{"compound": "rutile SnO2", "space_group": "P4_2/mnm", "method": "PBE0@PBE", "theoretical band gap [eV]": 3.44, "measured": "band gap = 3.5 eV (rutile)"}
{"compound": "ZnTe", "system": "P = 1 GPa", "method": "GW (G₀W₀@PBEsol)", "theoretical band gap [eV]": 2.34, "measured": "ZnTe (cubic, F-43m) at ambient pressure: band gap = 2.26 eV (300 K)"}
{"compound": "rock-salt RbI", "system": "P = 2 GPa", "method": "GW (G₀W₀@PBE)", "theoretical band gap [eV]": 6.19, "measured": "RbI (rocksalt, Fm-3m) at ambient pressure: band gap = 6.1 eV"}
{"compound": "orthorhombic PtHfSi", "space_group": "Pnma", "method": "HSE03", "theoretical band gap [eV]": 0.00}
{"compound": "cubic RuSe2", "space_group": "Pa-3", "method": "DFT (PBEsol)", "theoretical band gap [eV]": 0.16, "measured": "band gap = 0.9 eV"}
{"compound": "cubic BAs", "space_group": "F-43m", "system": "+2.25% biaxial strain in the (001) plane, other dimensions held", "method": "GW (G₀W₀@PBEsol)", "theoretical band gap [eV]": 1.47, "measured": "unstrained BAs (zincblende, F-43m): band gap = 1.82 eV"}
{"compound": "zinc-blende AlAs", "space_group": "F-43m", "method": "r2SCAN meta-GGA", "theoretical band gap [eV]": 1.82, "measured": "band gap = 2.16 eV"}
{"compound": "hexagonal Al2Mo", "space_group": "P6/mmm", "method": "r²SCAN+SOC", "theoretical band gap [eV]": 0.00, "measured": "Al2Mo (phase not stated): band gap = 0 eV (metallic, no gap)"}
{"compound": "rhombohedral AlBAs2", "space_group": "R3m", "method": "TPSS", "theoretical band gap [eV]": 0.59}
{"compound": "GaYN2", "space_group": "P-4m2", "method": "TPSS", "theoretical band gap [eV]": 0.39}
{"compound": "rock-salt CaS", "method": "DFT (PBE)", "theoretical band gap [eV]": 2.29, "measured": "band gap = 4.4 eV (indirect)"}
{"compound": "SiGe", "space_group": "P-6m2", "method": "GW (G₀W₀@PBE)", "theoretical band gap [eV]": 0.86, "measured": "Si0.5Ge0.5 (alloy, amorphous): optical gap = 1.45 eV (film, hydrogenated a-Si,Ge:H, about 50 at.% Ge, glow discharge, Tauc plot)"}
{"compound": "CdTe", "method": "GW (G₀W₀@PBE)", "theoretical band gap [eV]": 1.39, "measured": "band gap = 1.43 eV (zincblende, 298 K)"}
{"compound": "zinc-blende BP", "space_group": "F-43m", "system": "+2.4% uniaxial strain along [111], other dimensions held", "method": "GW (G₀W₀@PBEsol)", "theoretical band gap [eV]": 1.84, "measured": "unstrained BP (adamantine, F-43m): band gap = 2.0 eV (300 K)"}
{"compound": "orthorhombic AlGa2As3", "space_group": "Imm2", "method": "PBE0@PBE", "theoretical band gap [eV]": 2.32}
{"compound": "Al", "space_group": "Fm-3m", "system": "-1% uniaxial strain along [001]", "method": "DFT (PBEsol)", "theoretical band gap [eV]": 0.00, "measured": "unstrained Al (Fm-3m): band gap = 0 eV (a metal, no gap)"}
{"compound": "trigonal In2GaP3", "space_group": "P3m1", "method": "r2SCAN meta-GGA", "theoretical band gap [eV]": 1.00}
{"compound": "tetragonal Ga2CuLiTe4", "space_group": "I-4", "method": "HSE06 hybrid DFT", "theoretical band gap [eV]": 1.76}
{"compound": "rock-salt ScSb", "system": "+1% isotropic strain within the (110) plane", "method": "DFT-LDA", "theoretical band gap [eV]": 0.00}
{"compound": "tetragonal In2MgGeN4", "space_group": "I-4", "method": "r2SCAN meta-GGA", "theoretical band gap [eV]": 1.30}
{"compound": "rock-salt MgS", "space_group": "Fm-3m", "system": "+4.5% shear strain between [110] and [001]", "method": "GW (G₀W₀@PBE)", "theoretical band gap [eV]": 3.93}
{"compound": "cubic Li8Te3O", "space_group": "Pm-3m", "method": "PBE0@PBE", "theoretical band gap [eV]": 2.91}
{"compound": "antifluorite Li2S", "space_group": "Fm-3m", "method": "GW (G₀W₀@PBE)", "theoretical band gap [eV]": 5.10}
{"compound": "defect chalcopyrite CdGa2S4", "space_group": "I-4", "system": "at 6 GPa", "method": "HSE03", "theoretical band gap [eV]": 3.34, "measured": "CdGa2S4 (I-4) at ambient pressure: band gap = 3.4 eV (indirect, optical absorption)"}
{"compound": "GaAs", "system": "-2.4% uniaxial deformation along [110]", "method": "HSE06@PBE", "theoretical band gap [eV]": 1.19, "measured": "unstrained GaAs (F-43m): band gap = 1.43 eV (bulk)"}
{"compound": "TaSb2", "space_group": "C2/m", "method": "DFT-LDA", "theoretical band gap [eV]": 0.00, "measured": "band gap = 0 eV (a metal, no gap)"}
{"compound": "rock-salt BaTe", "space_group": "Fm-3m", "system": "-1% biaxial strain in the (110) plane", "method": "HSE06@PBE", "theoretical band gap [eV]": 2.11}
{"compound": "rock-salt YS", "space_group": "Fm-3m", "system": "P = 1 GPa", "method": "r2SCAN meta-GGA", "theoretical band gap [eV]": 0.00, "measured": "YS (Fm-3m) at ambient pressure: band gap = 0 eV (a metal, no gap)"}
{"compound": "trigonal InAg", "space_group": "P-3m1", "method": "BLYP", "theoretical band gap [eV]": 0.00}
{"compound": "rock-salt LaP", "system": "P = 2 GPa", "method": "r2SCAN meta-GGA", "remark": "doubtful: so small a gap may close between the k-points", "theoretical band gap [eV]": 0.05}
{"compound": "cubic Zn2Ta", "space_group": "Fd-3m", "method": "r2SCAN meta-GGA", "theoretical band gap [eV]": 0.00}
{"compound": "BN", "space_group": "F-43m", "system": "-3% uniaxial strain along [110]", "method": "DFT (PBEsol)", "theoretical band gap [eV]": 3.99, "measured": "unstrained BN (zincblende, F-43m): band gap = 6.4 eV (300 K)"}